Simulation summary

Measurements on unstrained Y2Si2O7 (P21/m) find a volume of 12.79 Å³/atom (diffraction). y-Y2Si2O7 (-1% isotropic strain within the (010) plane) was studied in DFT (r2SCAN), where its average volume per atom equals 12.7 Å^3/atom.